Relaxed structures from a DFT study of Rh on As's site in As2Se3 (P21/c)

They can include metastable forms and reference structures, such as a clean host or a free molecule. Learned potentials proposed many of the starting structures, and made any amorphous part.

A periodic cell (As23RhSe36), relaxed in r2SCAN+rVV10 with forces of up to 0.15 eV/Å left:
60
Lattice="0 9.9959 0 0.1042 0 12.0943 12.9675 0 0.0064" pbc="T T T"
As 3.848 6.706 0.197
As 8.222 6.796 0.209
As 12.522 6.751 0.206
Se 0.224 8.838 1.187
Se 4.501 8.789 1.184
Se 8.849 8.885 1.199
Se 10.545 2.138 1.411
Se 1.761 2.038 1.533
Se 6.164 2.016 1.464
Se 2.324 5.918 1.926
Se 6.72 5.953 1.937
Se 10.97 5.992 1.927
As 1.757 8.059 2.894
As 6.064 8.069 2.888
As 10.462 8.159 2.862
As 9.128 3.19 3.09
As 4.745 3.012 3.194
As 0.321 3.104 3.226
Se 4.152 0.885 4.156
Se 12.459 1.042 4.216
Se 8.935 1.045 4.344
Se 4.681 7.01 4.601
Se 0.314 7.082 4.61
Se 9.076 7.204 4.64
Se 6.38 3.748 4.851
Se 1.957 3.798 4.87
Se 10.578 3.906 4.86
As 7.061 1.701 5.85
As 2.59 1.722 5.858
Rh 10.845 1.767 5.861
As 1.767 8.225 6.233
As 6.07 8.213 6.228
As 10.474 8.359 6.292
Se 2.425 6.134 7.222
Se 6.77 6.157 7.242
Se 11.128 6.216 7.209
Se 12.54 2.691 7.352
Se 8.527 2.824 7.457
Se 4.038 2.868 7.475
Se 0.32 9.03 8.011
Se 4.563 9.022 7.959
Se 8.888 9.066 8.002
As 3.97 6.886 8.924
As 8.302 6.92 8.949
As 12.673 6.881 8.957
As 11.282 1.815 9.189
As 2.647 1.901 9.237
As 6.997 1.876 9.226
Se 10.7 3.991 10.085
Se 2.101 4.027 10.235
Se 6.377 4.026 10.154
Se 2.561 7.896 10.648
Se 11.242 7.913 10.649
Se 6.879 7.924 10.659
Se 4.249 1.129 10.89
Se 12.892 1.145 10.897
Se 8.488 1.186 10.968
As 0.525 3.216 11.918
As 4.881 3.201 11.914
As 9.213 3.298 11.868

A periodic cell (As23RhSe36, charge +2), relaxed in r2SCAN+rVV10 with forces of up to 0.18 eV/Å left:
60
Lattice="0 9.9959 0 0.1042 0 12.0943 12.9675 0 0.0064" pbc="T T T"
As 3.754 6.715 0.213
As 8.078 6.762 0.237
As 12.401 6.767 0.214
Se 0.089 8.84 1.196
Se 4.378 8.807 1.198
Se 8.694 8.868 1.194
Se 10.637 2.246 1.381
Se 6.341 2.2 1.465
Se 1.914 2.076 1.55
Se 2.202 5.924 1.918
Se 6.58 5.967 1.978
Se 10.866 6.015 1.967
As 1.677 8.091 2.842
As 10.347 8.214 2.828
As 5.918 8.099 2.907
As 4.872 3.152 3.18
As 9.355 3.344 3.171
As 0.339 2.971 3.282
Se 12.562 0.787 4.053
Se 4.301 0.982 4.086
Se 8.856 1.087 4.077
Se 4.534 7.006 4.619
Se 0.263 7.11 4.588
Se 8.924 7.387 4.64
Se 6.504 3.809 4.873
Se 10.853 3.542 5.047
Se 1.943 3.703 4.968
Rh 10.731 1.162 5.727
As 7.091 1.675 5.74
As 2.827 1.696 5.885
As 1.86 8.183 6.042
As 5.939 8.205 6.239
As 10.073 8.738 6.293
Se 11.053 6.71 7.128
Se 12.543 1.416 7.303
Se 8.769 2.524 7.339
Se 6.605 6.146 7.268
Se 2.199 6.196 7.282
Se 4.235 2.939 7.469
Se 4.425 9.025 7.963
Se 8.56 9.124 8.111
Se 0.616 9.314 8.079
As 3.847 6.896 8.947
As 8.154 6.893 8.961
As 12.467 7.227 8.984
As 7.131 1.85 9.216
As 2.874 1.962 9.246
As 11.229 1.555 9.521
Se 10.933 3.913 9.93
Se 6.593 4.057 10.066
Se 2.226 4.061 10.24
Se 2.476 7.922 10.682
Se 6.743 7.89 10.69
Se 11.027 8.028 10.724
Se 4.457 1.204 10.908
Se 13.043 1.133 11.022
Se 8.613 1.253 11.019
As 9.365 3.414 11.787
As 5.082 3.31 11.861
As 0.675 3.264 11.956

A periodic cell (As23RhSe36, charge +2, atomic moments summing to 1.4 μB), relaxed in r2SCAN+rVV10:
60
Lattice="0 9.9959 0 0.1042 0 12.0943 12.9675 0 0.0064" pbc="T T T"
As 3.767 6.697 0.239
As 12.433 6.748 0.244
As 8.124 6.789 0.23
Se 0.144 8.827 1.22
Se 4.395 8.795 1.2
Se 8.754 8.888 1.186
Se 10.612 2.255 1.325
Se 1.846 2.098 1.507
Se 6.283 2.175 1.478
Se 2.229 5.908 1.966
Se 6.637 5.976 1.977
Se 10.88 6.008 1.995
As 10.39 8.22 2.839
As 1.697 8.061 2.913
As 5.957 8.099 2.906
As 9.294 3.302 3.084
As 4.826 3.143 3.192
As 0.309 2.878 3.319
Se 12.541 0.753 4.14
Se 4.223 0.974 4.09
Se 8.898 1.069 4.09
Se 4.594 7.024 4.63
Se 0.223 7.138 4.636
Se 8.979 7.457 4.681
Se 10.884 3.64 4.889
Se 6.477 3.791 4.863
Se 1.859 3.726 4.972
Rh 10.771 1.381 5.733
As 7.11 1.669 5.725
As 2.749 1.687 5.878
As 1.757 8.21 6.218
As 5.979 8.222 6.251
As 10.224 8.726 6.353
Se 11.021 6.574 7.137
Se 12.524 1.864 7.323
Se 8.735 2.62 7.288
Se 2.307 6.128 7.259
Se 6.698 6.171 7.265
Se 4.167 2.918 7.454
Se 4.467 9.005 7.989
Se 0.457 9.073 8.133
Se 8.666 9.152 8.122
As 3.889 6.867 8.95
As 8.229 6.928 8.97
As 12.525 6.959 8.97
As 2.834 1.929 9.241
As 7.066 1.888 9.206
As 11.237 1.613 9.384
Se 10.857 3.935 9.931
Se 6.537 4.09 10.081
Se 2.202 4.035 10.227
Se 2.489 7.87 10.684
Se 6.779 7.905 10.685
Se 11.136 7.947 10.707
Se 4.5 1.194 10.855
Se 12.997 1.133 10.97
Se 8.536 1.247 10.982
As 9.295 3.402 11.749
As 0.605 3.267 11.898
As 5.044 3.308 11.873

A periodic cell (As23RhSe36, charge +4), relaxed in r2SCAN+rVV10 with forces of up to 0.19 eV/Å left:
60
Lattice="0 9.9959 0 0.1042 0 12.0943 12.9675 0 0.0064" pbc="T T T"
As 4.913 3.412 0.012
As 12.413 6.728 0.175
As 3.76 6.768 0.168
As 8.102 6.799 0.191
Se 0.055 8.794 1.187
Se 4.392 8.838 1.185
Se 8.799 8.863 1.161
Se 10.58 2.198 1.386
Se 1.852 2.074 1.541
Se 6.328 2.258 1.604
Se 2.239 5.921 1.864
Se 10.872 5.921 1.919
Se 6.591 5.99 1.93
As 1.684 8.064 2.81
As 10.41 8.114 2.802
As 5.958 8.12 2.87
As 9.152 3.192 3.087
As 0.335 2.827 3.326
As 4.838 3.212 3.323
Se 8.785 0.925 3.944
Se 12.653 0.613 4.037
Se 4.412 1.002 4.218
Se 0.319 7.023 4.559
Se 4.592 7.028 4.601
Se 8.921 7.304 4.59
Se 6.548 3.831 4.933
Se 1.894 3.646 4.998
Se 10.645 3.429 5.212
Rh 10.738 0.97 5.623
As 7.108 1.639 5.657
As 2.794 1.651 5.934
As 1.896 8.133 5.991
As 5.992 8.225 6.221
As 10.052 8.669 6.236
Se 9.126 2.532 6.887
Se 11.092 6.702 7.093
Se 12.497 1.255 7.293
Se 2.283 6.193 7.278
Se 6.647 6.194 7.302
Se 4.128 2.996 7.497
Se 4.456 9.105 7.913
Se 8.63 9.204 8.073
Se 0.635 9.252 8.063
As 3.889 6.995 8.944
As 8.188 7.006 8.973
As 12.493 7.175 8.973
As 2.897 1.979 9.291
As 11.137 1.563 9.517
As 6.8 2.153 9.465
Se 10.896 3.941 9.966
Se 2.248 4.03 10.317
Se 6.427 4.362 10.352
Se 2.485 8.007 10.661
Se 6.782 8.013 10.69
Se 11.058 8.02 10.693
Se 4.837 1.29 10.773
Se 12.915 1.125 11.045
Se 8.427 1.348 11.083
As 9.34 3.48 11.809
As 0.602 3.259 11.958

A periodic cell (As23RhSe36, charge -2), relaxed in r2SCAN+rVV10 with forces of up to 0.15 eV/Å left:
60
Lattice="0 9.9959 0 0.1042 0 12.0943 12.9675 0 0.0064" pbc="T T T"
As 3.753 6.745 0.237
As 8.171 6.794 0.24
As 12.348 6.664 0.259
Se 10.572 2.13 1.117
Se 0.098 8.791 1.137
Se 8.664 8.96 1.129
Se 4.434 8.833 1.202
Se 6.271 2.148 1.449
Se 2.046 2.111 1.464
Se 2.245 5.97 1.974
Se 6.641 5.989 1.987
Se 10.779 6.083 1.992
As 10.322 8.454 2.828
As 5.999 8.127 2.907
As 1.611 8.152 2.891
As 9.275 3.035 2.997
As 0.39 2.926 3.168
As 5.046 3.125 3.365
Se 12.878 0.758 4.053
Se 9.092 0.858 4.056
Se 4.362 0.99 4.236
Se 4.599 7.118 4.641
Se 0.171 7.181 4.615
Se 10.886 3.597 4.681
Se 9.02 7.536 4.679
Se 1.959 3.778 4.843
Se 6.758 3.751 4.979
Rh 10.939 1.352 5.638
As 2.684 1.747 5.851
As 1.626 8.312 6.25
As 6.009 8.303 6.259
As 10.327 8.772 6.38
As 7.086 1.851 6.498
Se 10.956 6.476 7.109
Se 9.307 2.239 7.185
Se 2.319 6.207 7.195
Se 6.686 6.207 7.239
Se 12.641 2.268 7.279
Se 4.036 3.004 7.488
Se 4.463 9.086 7.986
Se 0.207 9.023 8.094
Se 8.713 9.155 8.154
As 12.494 6.835 8.918
As 3.871 6.931 8.912
As 8.254 6.898 8.938
As 6.59 1.942 9.14
As 11.428 1.748 9.267
As 2.635 2.009 9.265
Se 10.933 4.003 10.002
Se 6.245 4.118 10.053
Se 2.153 4.151 10.224
Se 8.394 1.348 10.725
Se 2.462 7.901 10.664
Se 6.799 7.865 10.664
Se 11.123 7.865 10.668
Se 0.199 1.188 10.906
Se 4.201 1.23 10.968
As 9.272 3.378 11.671
As 0.678 3.252 11.992
As 4.877 3.302 11.982

A periodic cell (As23RhSe36, charge -4), relaxed in r2SCAN+rVV10 with forces of up to 0.28 eV/Å left:
60
Lattice="0 9.9959 0 0.1042 0 12.0943 12.9675 0 0.0064" pbc="T T T"
As 8.1 6.812 0.046
As 9.327 3.412 0.054
As 12.234 6.73 0.078
As 3.75 6.773 0.109
Se 4.458 8.779 1.176
Se 12.908 8.825 1.163
Se 8.627 8.861 1.158
Se 1.844 1.902 1.426
Se 6.31 2.029 1.484
Se 10.593 1.942 1.644
Se 6.507 5.826 1.626
Se 2.145 5.949 1.744
Se 10.728 5.986 1.836
As 6.135 7.891 2.8
As 1.574 8.127 2.75
As 10.037 8.02 3.014
As 4.812 2.95 3.178
As 0.433 2.706 3.275
As 9.443 2.879 3.638
Se 4.299 0.856 4.233
Se 0.206 0.532 4.286
Se 8.298 0.834 4.258
Se 8.581 6.839 4.41
Se 4.651 6.963 4.514
Se 0.273 7.06 4.536
Se 2.12 3.735 4.748
Se 6.3 3.842 4.878
Se 11.018 2.922 5.419
As 2.694 1.749 5.915
As 6.896 1.799 5.985
As 1.831 8.185 6.031
As 6.106 8.162 6.098
As 10.429 9.197 6.159
Rh 12.051 0.811 6.643
Se 10.976 6.867 6.999
Se 2.344 6.16 7.206
Se 6.717 6.182 7.259
Se 4.104 2.999 7.547
Se 8.398 2.993 7.533
Se 0.282 3.061 7.569
Se 4.523 9.075 7.803
Se 0.527 9.305 7.853
Se 8.643 9.408 7.915
As 11.523 2.023 8.783
As 8.332 7.183 8.796
As 12.461 7.177 8.798
As 3.912 6.999 8.863
As 2.592 2.054 9.238
As 7.126 2.025 9.369
Se 6.457 4.13 10.339
Se 2.164 4.127 10.394
Se 6.817 8.051 10.527
Se 2.478 8.014 10.569
Se 11.075 8.141 10.557
Se 12.834 1.145 10.739
Se 10.968 4.42 10.675
Se 4.277 1.198 10.894
Se 8.839 1.384 10.932
As 0.472 3.161 11.913
As 4.916 3.19 12.003

A periodic cell (As23RhSe36, charge -3, atomic moments summing to 0.7 μB), relaxed in r2SCAN+rVV10 with forces of up to 0.15 eV/Å left:
60
Lattice="0 9.9959 0 0.1042 0 12.0943 12.9675 0 0.0064" pbc="T T T"
As 9.315 3.424 0.045
As 12.285 6.721 0.044
As 3.776 6.744 0.114
As 8.11 6.794 0.08
Se 0.027 8.803 1.106
Se 8.674 8.865 1.13
Se 4.464 8.778 1.164
Se 1.843 1.915 1.415
Se 6.286 2.063 1.492
Se 10.594 1.941 1.629
Se 6.568 5.861 1.734
Se 2.191 5.914 1.757
Se 10.794 6.001 1.825
As 1.608 8.085 2.744
As 6.118 7.964 2.805
As 10.17 8.087 2.92
As 4.806 2.988 3.195
As 0.427 2.699 3.266
As 9.467 2.855 3.622
Se 0.126 0.515 4.23
Se 4.315 0.871 4.22
Se 8.35 0.82 4.268
Se 0.265 7.036 4.506
Se 4.674 6.996 4.531
Se 8.763 7.008 4.465
Se 2.074 3.709 4.788
Se 6.332 3.848 4.88
Se 11.031 2.947 5.429
As 2.722 1.718 5.904
As 6.922 1.814 5.99
As 1.802 8.188 6
As 6.083 8.217 6.124
As 10.314 9.181 6.241
Rh 11.993 0.849 6.567
Se 10.933 6.857 6.985
Se 2.324 6.168 7.183
Se 6.771 6.218 7.22
Se 4.098 2.976 7.538
Se 8.405 3.007 7.549
Se 0.169 2.988 7.597
Se 4.507 9.056 7.829
Se 0.485 9.322 7.796
Se 8.628 9.41 8.022
As 3.904 6.956 8.847
As 8.324 7.152 8.843
As 12.45 7.206 8.761
As 11.444 1.981 8.853
As 2.631 1.998 9.252
As 7.089 2.053 9.369
Se 2.12 4.092 10.334
Se 6.414 4.16 10.325
Se 10.935 4.38 10.619
Se 2.495 7.967 10.568
Se 6.797 8.008 10.567
Se 11.086 8.126 10.553
Se 12.82 1.107 10.758
Se 4.28 1.2 10.913
Se 8.752 1.39 10.969
As 0.461 3.141 11.898
As 4.899 3.22 12.003

A periodic cell (As23RhSe36, charge -1, atomic moments summing to 0.7 μB), relaxed in r2SCAN+rVV10 with forces of up to 0.13 eV/Å left:
60
Lattice="0 9.9959 0 0.1042 0 12.0943 12.9675 0 0.0064" pbc="T T T"
As 3.769 6.748 0.195
As 8.166 6.779 0.208
As 12.448 6.775 0.186
Se 4.445 8.823 1.186
Se 0.128 8.857 1.187
Se 8.774 8.867 1.209
Se 10.621 2.113 1.389
Se 6.199 2.009 1.476
Se 1.876 2.062 1.525
Se 6.638 5.927 1.917
Se 2.245 5.951 1.915
Se 10.931 5.984 1.92
As 1.658 8.101 2.891
As 5.999 8.051 2.871
As 10.382 8.147 2.879
As 9.21 3.227 3.063
As 4.807 3.012 3.221
As 0.337 2.989 3.252
Se 4.16 0.901 4.183
Se 12.646 0.925 4.293
Se 9.064 1.073 4.295
Se 4.622 7.005 4.597
Se 0.256 7.056 4.599
Se 8.968 7.222 4.626
Se 10.625 4.012 4.776
Se 6.476 3.726 4.852
Se 1.971 3.802 4.869
As 7.201 1.673 5.827
As 2.611 1.756 5.898
Rh 10.868 1.815 5.87
As 6.034 8.208 6.203
As 1.66 8.261 6.215
As 10.433 8.319 6.273
Se 2.345 6.186 7.226
Se 11.045 6.169 7.23
Se 8.795 2.751 7.313
Se 6.695 6.154 7.251
Se 12.597 2.746 7.383
Se 4.103 2.937 7.472
Se 4.518 9.044 7.922
Se 0.183 9.047 7.977
Se 8.853 9.039 7.981
As 3.901 6.933 8.921
As 8.269 6.895 8.934
As 12.579 6.893 8.947
As 7.109 1.914 9.202
As 11.388 1.863 9.222
As 2.725 1.971 9.231
Se 10.772 4.032 10.13
Se 6.516 4.047 10.152
Se 2.188 4.087 10.248
Se 11.159 7.949 10.644
Se 2.505 7.961 10.645
Se 6.855 7.917 10.651
Se 4.346 1.175 10.865
Se 8.566 1.181 10.944
Se 13.017 1.189 10.92
As 4.971 3.224 11.913
As 9.282 3.281 11.885
As 0.631 3.251 11.955

A periodic cell (As23RhSe36, charge +1, atomic moments summing to 0.7 μB), relaxed in r2SCAN+rVV10 with forces of up to 0.11 eV/Å left:
60
Lattice="0 9.9959 0 0.1042 0 12.0943 12.9675 0 0.0064" pbc="T T T"
As 3.764 6.752 0.17
As 8.163 6.789 0.19
As 12.481 6.798 0.167
Se 4.438 8.802 1.204
Se 0.101 8.867 1.223
Se 8.779 8.841 1.254
Se 10.597 2.146 1.378
Se 6.257 2.01 1.481
Se 1.818 2.073 1.525
Se 6.61 5.936 1.879
Se 10.939 5.942 1.87
Se 2.236 5.957 1.898
As 5.981 8.03 2.899
As 1.681 8.083 2.894
As 10.387 8.052 2.885
As 9.168 3.196 3.031
As 4.842 3.048 3.193
As 0.403 3.023 3.284
Se 4.209 0.931 4.164
Se 12.499 1.021 4.309
Se 9.031 1.078 4.333
Se 4.585 6.986 4.607
Se 9.005 7.028 4.628
Se 0.265 7.06 4.607
Se 10.712 3.98 4.74
Se 6.473 3.776 4.849
Se 1.994 3.827 4.898
As 7.152 1.711 5.832
As 2.685 1.76 5.885
Rh 10.868 1.93 5.86
As 1.675 8.241 6.233
As 6.006 8.186 6.206
As 10.43 8.201 6.259
Se 11.093 6.115 7.25
Se 6.662 6.149 7.274
Se 2.326 6.176 7.264
Se 8.679 2.823 7.383
Se 12.59 2.77 7.385
Se 4.131 2.95 7.465
Se 8.869 9.025 7.939
Se 4.5 9.061 7.918
Se 0.161 9.034 7.968
As 8.253 6.911 8.932
As 3.896 6.951 8.936
As 12.62 6.891 8.968
As 7.098 1.877 9.229
As 11.323 1.868 9.22
As 2.785 1.951 9.235
Se 10.738 4.041 10.113
Se 6.561 4.059 10.149
Se 2.224 4.056 10.268
Se 6.857 7.949 10.647
Se 11.164 7.945 10.639
Se 2.495 7.993 10.65
Se 4.463 1.18 10.827
Se 12.969 1.2 10.895
Se 8.574 1.158 10.961
As 5.048 3.243 11.91
As 0.592 3.274 11.912
As 9.233 3.302 11.858

A periodic cell (As23RhSe36, charge +3, atomic moments summing to 0.7 μB), relaxed in r2SCAN+rVV10 with forces of up to 0.16 eV/Å left:
60
Lattice="0 9.9959 0 0.1042 0 12.0943 12.9675 0 0.0064" pbc="T T T"
As 3.752 6.734 0.194
As 8.093 6.771 0.232
As 12.406 6.776 0.195
Se 0.078 8.839 1.2
Se 4.392 8.815 1.185
Se 8.739 8.864 1.187
Se 10.653 2.257 1.341
Se 1.905 2.107 1.499
Se 6.303 2.233 1.546
Se 2.209 5.923 1.891
Se 6.589 5.975 1.972
Se 10.878 5.991 1.951
As 1.69 8.08 2.827
As 10.37 8.183 2.834
As 5.936 8.111 2.895
As 9.36 3.313 3.131
As 0.311 2.84 3.335
As 4.833 3.179 3.272
Se 8.908 1.036 3.978
Se 12.683 0.645 4.107
Se 4.241 0.987 4.106
Se 4.553 7.018 4.615
Se 0.291 7.081 4.577
Se 8.909 7.381 4.631
Se 6.523 3.763 4.924
Se 10.957 3.478 4.978
Se 1.871 3.697 4.993
Rh 10.75 1.106 5.68
As 7.162 1.601 5.677
As 2.773 1.682 5.901
As 1.883 8.171 6.019
As 5.965 8.213 6.233
As 10.03 8.746 6.295
Se 8.934 2.372 7.135
Se 11.051 6.741 7.11
Se 2.239 6.207 7.285
Se 6.606 6.161 7.285
Se 12.493 1.362 7.354
Se 4.192 2.967 7.455
Se 4.433 9.074 7.94
Se 8.542 9.156 8.127
Se 0.622 9.293 8.082
As 8.169 6.922 8.962
As 3.872 6.955 8.951
As 12.469 7.216 8.975
As 2.899 1.988 9.246
As 6.894 1.951 9.382
As 11.15 1.534 9.539
Se 10.862 3.906 9.916
Se 6.517 4.197 10.207
Se 2.257 4.058 10.259
Se 6.756 7.912 10.695
Se 2.479 7.966 10.678
Se 11.036 8.046 10.71
Se 4.707 1.251 10.793
Se 12.981 1.15 11.035
Se 8.475 1.276 11.069
As 9.326 3.438 11.779
As 0.644 3.289 11.937
As 5.041 3.374 11.994

A periodic cell (As23RhSe36), relaxed in r2SCAN+rVV10 with forces of up to 0.21 eV/Å left:
60
Lattice="0 9.9959 0 0.1042 0 12.0943 12.9675 0 0.0064" pbc="T T T"
As 3.771 6.761 0.14
As 8.12 6.753 0.144
As 12.48 6.748 0.159
Se 0.106 8.859 1.111
Se 4.452 8.813 1.168
Se 8.796 8.81 1.156
Se 1.772 2.014 1.368
Se 6.293 1.982 1.459
Se 10.613 2.058 1.536
Se 6.599 5.923 1.86
Se 10.957 5.921 1.887
Se 2.244 5.971 1.867
As 1.663 8.114 2.828
As 10.365 8.055 2.846
As 6.004 8.036 2.854
As 0.492 3.012 3.182
As 4.906 2.974 3.242
As 9.15 3.034 3.24
Se 8.557 0.882 4.189
Se 12.918 0.89 4.188
Se 4.326 0.869 4.261
Se 4.613 7.007 4.579
Se 8.972 7.022 4.574
Se 0.283 7.054 4.551
Se 2.162 3.785 4.787
Se 6.449 3.775 4.931
Se 10.676 3.749 4.953
As 2.718 1.749 5.907
As 7.145 1.704 5.953
As 11.411 1.692 5.963
As 1.687 8.247 6.178
As 6.024 8.211 6.187
As 10.39 8.213 6.186
Se 2.338 6.173 7.196
Se 6.712 6.173 7.244
Se 11.033 6.154 7.222
Se 4.108 2.938 7.543
Se 12.677 2.878 7.605
Se 8.631 2.953 7.617
Se 4.519 9.038 7.912
Se 0.191 9.055 7.927
Se 8.86 9.089 7.893
As 3.888 6.923 8.894
As 12.591 6.916 8.909
As 8.272 6.974 8.911
Rh 10.903 2.089 9.153
As 2.664 1.972 9.269
As 7.135 1.96 9.279
Se 2.097 4.093 10.247
Se 6.55 4.051 10.29
Se 10.752 4.174 10.304
Se 11.159 7.905 10.622
Se 2.492 7.972 10.604
Se 6.851 7.989 10.623
Se 9.076 1.323 10.688
Se 12.554 1.333 10.751
Se 4.277 1.182 10.917
As 0.452 3.281 11.876
As 4.969 3.205 11.973
As 9.335 3.338 12.067

A periodic cell (As23RhSe36, charge +2), relaxed in r2SCAN+rVV10 with forces of up to 0.19 eV/Å left:
60
Lattice="0 9.9959 0 0.1042 0 12.0943 12.9675 0 0.0064" pbc="T T T"
As 9.084 3.465 0.084
As 3.805 6.773 0.127
As 8.103 6.828 0.136
As 12.487 6.687 0.165
Se 0.13 8.775 1.122
Se 1.643 1.998 1.213
Se 4.414 8.821 1.206
Se 8.841 8.829 1.195
Se 6.311 2.013 1.508
Se 10.583 2.103 1.501
Se 2.292 5.919 1.842
Se 6.606 5.946 1.849
Se 10.924 5.868 1.867
As 1.696 8.023 2.841
As 6.01 8.043 2.859
As 10.39 7.995 2.864
As 0.404 2.937 3.167
As 4.975 3.016 3.297
As 9.285 3.019 3.377
Se 12.933 0.757 4.16
Se 4.42 0.874 4.267
Se 8.667 0.858 4.266
Se 0.315 6.945 4.548
Se 4.658 6.988 4.596
Se 8.979 6.961 4.587
Se 2.09 3.713 4.767
Se 6.577 3.781 4.952
Se 10.897 3.622 5.123
As 11.416 1.407 5.92
As 2.801 1.704 5.886
As 7.162 1.676 5.979
As 1.747 8.137 6.137
As 10.428 8.132 6.174
As 6.035 8.239 6.188
Se 2.416 6.108 7.206
Se 10.981 6.108 7.305
Se 6.773 6.245 7.279
Se 4.206 2.963 7.483
Se 8.456 3.094 7.723
Se 8.937 9.184 7.847
Se 12.55 2.753 7.881
Se 0.236 8.972 7.857
Se 4.503 9.07 7.896
As 12.612 6.889 8.919
As 3.931 6.952 8.9
As 8.301 7.116 8.945
Rh 10.376 2.188 9.106
As 2.87 1.96 9.252
As 6.838 2.102 9.335
Se 12.54 1.495 9.953
Se 2.202 4.073 10.228
Se 10.445 4.278 10.312
Se 6.36 4.193 10.366
Se 11.218 7.915 10.637
Se 2.49 7.959 10.6
Se 6.854 8.117 10.639
Se 8.784 1.442 10.783
Se 4.383 1.171 10.959
As 0.473 3.339 11.731
As 4.899 3.231 12.09

A periodic cell (As23RhSe36, charge -2), relaxed in r2SCAN+rVV10 with forces of up to 0.19 eV/Å left:
60
Lattice="0 9.9959 0 0.1042 0 12.0943 12.9675 0 0.0064" pbc="T T T"
As 8.201 6.793 0.146
As 12.232 6.764 0.062
As 3.732 6.722 0.162
Se 0.03 8.771 1.181
Se 4.387 8.766 1.199
Se 8.6 8.847 1.279
Se 6.328 1.914 1.446
Se 1.901 2.071 1.38
Se 10.765 2.067 1.538
Se 6.559 5.866 1.826
Se 2.193 5.904 1.865
Se 10.788 5.904 1.898
As 5.964 7.944 2.864
As 1.591 8.02 2.885
As 10.233 8.028 2.88
As 4.936 2.928 3.22
As 0.594 3.069 3.163
As 9.261 3.066 3.186
Se 4.319 0.829 4.238
Se 8.667 0.896 4.151
Se 0.051 0.961 4.163
Se 4.554 6.921 4.607
Se 0.18 6.953 4.591
Se 8.826 6.999 4.598
Se 2.277 3.794 4.78
Se 6.49 3.729 4.9
Se 10.737 3.879 4.889
As 2.724 1.727 5.905
As 7.214 1.665 5.906
As 11.49 1.796 5.917
As 5.982 8.125 6.183
As 10.243 8.263 6.158
As 1.359 7.989 6.432
Se 2.537 5.998 7.181
Se 11.019 6.308 7.245
Se 6.639 6.089 7.279
Se 4.197 2.831 7.539
Se 12.774 3.029 7.548
Se 8.713 2.838 7.568
Se 4.517 9.003 7.92
Se 8.682 9.037 7.888
Se 12.374 9.919 8.003
As 12.72 7.599 8.459
As 3.921 6.881 8.914
As 8.239 6.91 8.922
Rh 11.257 1.919 9.194
As 7.362 1.795 9.298
As 2.686 1.944 9.257
Se 2.202 4.107 10.208
Se 10.824 4.123 10.228
Se 6.71 3.9 10.271
Se 2.439 7.886 10.601
Se 6.821 7.921 10.645
Se 9.347 1.146 10.668
Se 10.886 7.921 10.732
Se 4.291 1.126 10.904
Se 12.863 1.294 10.878
As 5.061 3.139 11.928
As 0.592 3.34 11.89
As 9.457 3.231 11.968

A periodic cell (As23RhSe36, charge -4), relaxed in r2SCAN+rVV10 with forces of up to 0.13 eV/Å left:
60
Lattice="0 9.9959 0 0.1042 0 12.0943 12.9675 0 0.0064" pbc="T T T"
As 12.249 6.734 0.103
As 8.184 6.815 0.145
As 3.697 6.648 0.206
Se 4.338 8.748 1.176
Se 12.956 8.769 1.232
Se 8.59 8.897 1.234
Se 2.094 1.99 1.367
Se 6.343 1.967 1.416
Se 10.72 2.039 1.567
Se 6.57 5.926 1.844
Se 2.186 5.91 1.903
Se 10.731 5.954 1.929
As 5.936 8.03 2.843
As 10.22 8.121 2.864
As 1.538 8.145 2.967
As 4.714 2.851 3.14
As 0.607 2.72 3.156
As 9.223 3.047 3.269
Se 0.249 0.652 4.207
Se 4.254 0.748 4.176
Se 8.544 0.902 4.189
Se 0.171 6.955 4.625
Se 4.549 6.973 4.594
Se 8.799 7.13 4.597
Se 2.258 3.706 4.723
Se 6.256 3.746 4.828
Se 10.578 3.919 5.036
As 6.867 1.675 5.809
As 2.461 1.662 5.931
As 10.266 8.339 6.144
As 5.95 8.178 6.187
As 1.388 7.925 6.47
As 11.21 1.997 6.563
Se 2.62 5.929 7.158
Se 6.683 6.139 7.232
Se 10.985 6.359 7.258
Se 8.325 2.908 7.38
Se 0.178 3.06 7.421
Se 4.131 2.767 7.501
Se 4.472 8.994 7.943
Se 8.697 9.105 7.872
Se 12.584 9.885 7.993
As 12.754 7.55 8.486
As 3.95 6.834 8.92
As 8.264 6.97 8.907
Rh 11.562 1.963 9.085
As 7.316 1.837 9.263
As 2.711 1.894 9.267
Se 2.303 4.069 10.218
Se 11.068 4.158 10.177
Se 6.711 3.943 10.266
Se 9.533 1.273 10.389
Se 2.433 7.818 10.591
Se 6.821 7.956 10.624
Se 10.939 7.938 10.764
Se 4.382 1.119 10.866
Se 13.001 1.249 11.007
As 9.614 3.253 11.847
As 5.065 3.152 11.911
As 0.743 3.266 11.948

A periodic cell (As23RhSe36, charge -1, atomic moments summing to 0.8 μB), relaxed in r2SCAN+rVV10 with forces of up to 0.15 eV/Å left:
60
Lattice="0 9.9959 0 0.1042 0 12.0943 12.9675 0 0.0064" pbc="T T T"
As 3.759 6.746 0.131
As 8.138 6.77 0.142
As 12.397 6.761 0.11
Se 0.088 8.844 1.105
Se 4.431 8.8 1.169
Se 8.778 8.831 1.176
Se 1.792 2.005 1.337
Se 6.275 1.968 1.47
Se 10.646 2.037 1.527
Se 2.211 5.954 1.831
Se 6.613 5.928 1.857
Se 10.902 5.959 1.87
As 1.634 8.091 2.817
As 5.992 8.03 2.851
As 10.353 8.086 2.866
As 0.493 2.963 3.151
As 9.202 3.012 3.239
As 4.917 2.95 3.275
Se 12.962 0.845 4.164
Se 8.589 0.873 4.217
Se 4.318 0.846 4.273
Se 0.262 7.028 4.543
Se 4.617 6.993 4.583
Se 8.955 7.031 4.578
Se 2.147 3.771 4.768
Se 10.724 3.703 4.958
Se 6.473 3.753 4.956
As 2.697 1.748 5.904
As 7.222 1.709 6.002
As 11.475 1.661 6.016
As 1.663 8.227 6.166
As 6.034 8.195 6.189
As 10.372 8.228 6.19
Se 2.316 6.159 7.197
Se 11.009 6.161 7.223
Se 6.721 6.161 7.261
Se 4.091 2.934 7.535
Se 12.714 2.895 7.602
Se 8.738 2.981 7.675
Se 4.514 9.024 7.901
Se 0.179 9.081 7.896
Se 8.859 9.1 7.903
As 3.876 6.911 8.884
As 8.284 6.972 8.922
As 12.54 6.961 8.913
Rh 10.889 2.121 9.114
As 2.639 1.979 9.263
As 7.175 1.995 9.294
Se 2.09 4.098 10.242
Se 6.561 4.069 10.323
Se 10.724 4.31 10.398
Se 2.489 7.967 10.594
Se 6.842 7.979 10.621
Se 11.134 8.021 10.601
Se 9.093 1.338 10.695
Se 12.587 1.294 10.699
Se 4.282 1.176 10.897
As 0.415 3.238 11.842
As 4.955 3.187 11.975
As 9.353 3.363 12.071
